{"compound": "Cs2KP", "space_group": "Fm-3m, cubic", "method": "r²SCAN", "remark": "without LO-TO splitting", "highest zone-center phonon [cm⁻¹]": 121}
{"compound": "LiRuP2O6", "space_group": "R3", "method": "SevenNet-l3i5 (machine-learned potential)", "remark": "doubtful: it relaxed to a cell whose proportions differ from the given one's by over 8%; without LO-TO splitting", "highest zone-center phonon [cm⁻¹]": 1171}
{"compound": "In2N6Sc3Y", "space_group": "P3m1, trigonal", "system": "+4.5% (10-10) biaxial strain", "method": "r²SCAN", "remark": "without LO-TO splitting", "highest zone-center phonon [cm⁻¹]": 602}
{"compound": "Ge5SSeTe3", "space_group": "Cm", "method": "PET-MAD-S 1.6 (machine-learned potential)", "remark": "without LO-TO splitting", "highest zone-center phonon [cm⁻¹]": 254}
{"compound": "GaBr2I", "space_group": "C2/m", "system": "at 1 GPa", "method": "HSE06+D3", "remark": "without LO-TO splitting", "highest zone-center phonon [cm⁻¹]": 316}
{"compound": "GaRu2V", "space_group": "P4/mmm, tetragonal", "method": "HSE12s", "remark": "without LO-TO splitting", "highest zone-center phonon [cm⁻¹]": 282}
{"compound": "Nb3Ru", "space_group": "Fm-3m, cubic", "system": "at 5 gigapascals", "method": "HISS", "remark": "without LO-TO splitting", "highest zone-center phonon [cm⁻¹]": 251}
{"compound": "STe4Zn5", "space_group": "R3m, rhombohedral", "method": "HSE06", "remark": "without LO-TO splitting", "highest zone-center phonon [cm⁻¹]": 305}
{"compound": "CuGePSe", "space_group": "R3m, rhombohedral", "method": "HSE06", "remark": "without LO-TO splitting", "highest zone-center phonon [cm⁻¹]": 390}
{"compound": "α-nitrogen (N)", "system": "at 3 gigapascals", "method": "HSE06+D3", "remark": "without LO-TO splitting", "highest zone-center phonon [cm⁻¹]": 2572, "expt.": "N2 (Pa-3) at ambient pressure: highest zone-centre phonon 2328 cm⁻¹ (Raman)"}
{"compound": "AgAlS4Si", "space_group": "I-4, tetragonal", "method": "PBEsol", "remark": "without LO-TO splitting", "highest zone-center phonon [cm⁻¹]": 507}
{"compound": "BaB2SiTe6", "space_group": "P1", "method": "PET-MAD-S 1.6 (machine-learned potential)", "remark": "without LO-TO splitting", "highest zone-center phonon [cm⁻¹]": 541}
{"compound": "SrCu2SiSe2Te2", "space_group": "C2", "method": "r²SCAN", "remark": "without LO-TO splitting", "highest zone-center phonon [cm⁻¹]": 398}
{"compound": "Lu3N4Nb", "space_group": "Cmmm, orthorhombic", "method": "SevenNet-0 (machine-learned potential)", "remark": "without LO-TO splitting", "highest zone-center phonon [cm⁻¹]": 558}
{"compound": "β-Ga2O3", "system": "-2% (001) biaxial strain", "method": "PBEsol", "remark": "without LO-TO splitting", "highest zone-center phonon [cm⁻¹]": 744, "expt.": "Ga2O3 (C2/m): highest zone-centre phonon 767 cm⁻¹ (at room temperature, by Raman scattering, on a single crystal)"}
{"compound": "MgN2W", "space_group": "P63mc, hexagonal", "method": "HSE06", "remark": "without LO-TO splitting", "highest zone-center phonon [cm⁻¹]": 905}
{"compound": "Al2PtSc6", "space_group": "P-62m, hexagonal", "system": "with the lattice vectors of Hf6PtAl2", "method": "PBEsol", "remark": "without LO-TO splitting", "highest zone-center phonon [cm⁻¹]": 288}
{"compound": "Ge2PtS2Te", "space_group": "P3m1", "method": "PBEsol", "remark": "without LO-TO splitting", "highest zone-center phonon [cm⁻¹]": 231}
{"compound": "CInTi2 MAX phase", "system": "uniaxially strained by -2.25% along [0001], zero transverse strain", "method": "PBEsol", "remark": "without LO-TO splitting", "highest zone-center phonon [cm⁻¹]": 659}
{"compound": "antiperovskite Mn3ZnN", "space_group": "Pm-3m", "method": "HSE06", "remark": "without LO-TO splitting", "highest zone-center phonon [cm⁻¹]": 599}
{"compound": "FeRh2Ta3", "space_group": "P4/mmm, tetragonal", "method": "r²SCAN", "remark": "without LO-TO splitting", "highest zone-center phonon [cm⁻¹]": 197}
{"compound": "Ga2LuN3", "space_group": "Imm2, orthorhombic", "system": "with the lattice vectors of LuAl2N3", "method": "HSE06", "remark": "without LO-TO splitting", "highest zone-center phonon [cm⁻¹]": 717}
{"compound": "SrClBr", "space_group": "R-3m", "method": "PBEsol", "remark": "without LO-TO splitting", "highest zone-center phonon [cm⁻¹]": 173}
{"compound": "S3SeSn2", "space_group": "Ima2, orthorhombic", "system": "-3% (001) biaxial strain", "method": "r²SCAN", "remark": "without LO-TO splitting", "highest zone-center phonon [cm⁻¹]": 325}
{"compound": "Y2CuGa", "space_group": "P4/mmm", "method": "PBEsol", "remark": "without LO-TO splitting", "highest zone-center phonon [cm⁻¹]": 161}
{"compound": "Au2LaSb2Sr", "space_group": "P-3m1, trigonal", "method": "PBEsol", "remark": "without LO-TO splitting", "highest zone-center phonon [cm⁻¹]": 163}
{"compound": "AsAuKRb", "space_group": "Ama2, orthorhombic", "method": "HSE06", "remark": "without LO-TO splitting", "highest zone-center phonon [cm⁻¹]": 208}
{"compound": "GaBAsSb", "space_group": "Pmm2", "method": "r²SCAN", "remark": "without LO-TO splitting", "highest zone-center phonon [cm⁻¹]": 569}
{"compound": "Ge2Ni2PdV", "space_group": "P4mm, tetragonal", "method": "SevenNet-0 (machine-learned potential)", "remark": "without LO-TO splitting", "highest zone-center phonon [cm⁻¹]": 254}
{"compound": "InScSeTe2", "space_group": "R-3m, rhombohedral", "method": "r²SCAN+rVV10", "remark": "without LO-TO splitting", "highest zone-center phonon [cm⁻¹]": 255}
{"compound": "CaIn2La4N2Sr", "space_group": "I4/mmm, tetragonal", "system": "uniaxial [110] strain of +3.6%", "method": "r²SCAN", "remark": "without LO-TO splitting", "highest zone-center phonon [cm⁻¹]": 388}
{"compound": "AuIn2Pd", "space_group": "P4/mmm, tetragonal", "system": "at 15 gigapascals", "method": "HSE06", "remark": "without LO-TO splitting", "highest zone-center phonon [cm⁻¹]": 183}